Simulation summary

GaAl3N4 (space group Pmn21) | G0W0 with spin-orbit coupling | calculated electronic band gap 5.59 eV [measured: Al0.75Ga0.25N (alloy, wurtzite, P63mc): band gap = 5.25 eV (film, 300 K, deep-UV photoluminescence)]
NaPb2LaSnSe5 (space group P1) | r2SCAN with the gap of HSE06, with independent particles | film k at 365 nm 2.22 | optical constant n of the film at a wavelength of 365 nm 3.90
TiNb2 (space group P-3m1) | r2SCAN+rVV10 | atomic volume 17.5 Å^3/atom
BaTaNbO6 (space group P-1) | r2SCANh | high-frequency dielectric constant ε∞ 3.66 | lowest zone-center optical phonon frequency 42 cm⁻¹ | highest zone-centre vibrational frequency including the LO shift 799 cm⁻¹
Y5Pt2In4 (space group Pbam) | r2SCAN, for the best-conducting or the mean polarisation (remark: above a zero of ε1 at 1.72 eV that is too damped to count) | lowest plasmon energy (best-conducting or mean polarization) 12.77 eV
ordered LiIn0.5Al0.5(0001) surface (space group R-3m) | r2SCAN meta-GGA | surface energy per unit area 0.62 J/m2
paraelectric strontium bismuth tantalum oxide (space group I4/mmm) | G0W0 with spin-orbit coupling | calculated electronic band gap 3.19 eV [measured: SrBi2Ta2O9 (Cmc21): band gap = 3.94 eV (photoconductivity)]
ordered PdI1.5Br0.5 (space group P-4) | r2SCAN meta-GGA | shear modulus μ 6 GPa | Young's modulus (Y) 17 GPa
Sc6IrO12 (space group R-3) | HSE06 hybrid DFT | calculated minimum direct band gap 2.13 eV
Li2BeSiS4 (space group P-42c), temperature: 300 | r2SCAN meta-GGA | phonon thermal conductivity κph in the direction where it is highest, from the Boltzmann equation with r2SCAN at room temperature 15.71 W m-1 K-1 | mean κ_lat at room temperature with no phonon–isotope scattering (r2SCAN phonon BTE) 15.77 W m-1 K-1 | four-phonon contribution to the total scattering rate of heat-carrying phonons at room temperature (BTE, r2SCAN) 7.9 % | κ-weighted median phonon MFP (r2SCAN, BTE, 300 K) 95.7 nm | r2SCAN-BTE κl ∥ a at room temperature 15.39 W m-1 K-1 | phonon thermal conductivity along b at room temperature from r²SCAN Boltzmann transport calculations 15.39 W m-1 K-1
Ge2AsS2 (space group C2/m) | r2SCAN meta-GGA | transport spin polarization (negative if minority spins dominate) 0.00 % | ωp,min over all directions 1.53 eV | free-carrier plasma frequency along the direction where it is highest 3.68 eV | ρ × λ 32.9 10⁻¹⁶ Ω m² | resistivity–mean free path product along the most favorable axis 21.3 10⁻¹⁶ Ω m² | ρ0λ along the worst transport axis 83.2 10⁻¹⁶ Ω m²
anti-Th3P4-type Pr4As3 | r2SCAN+rVV10 | atomic volume 26.6 Å^3/atom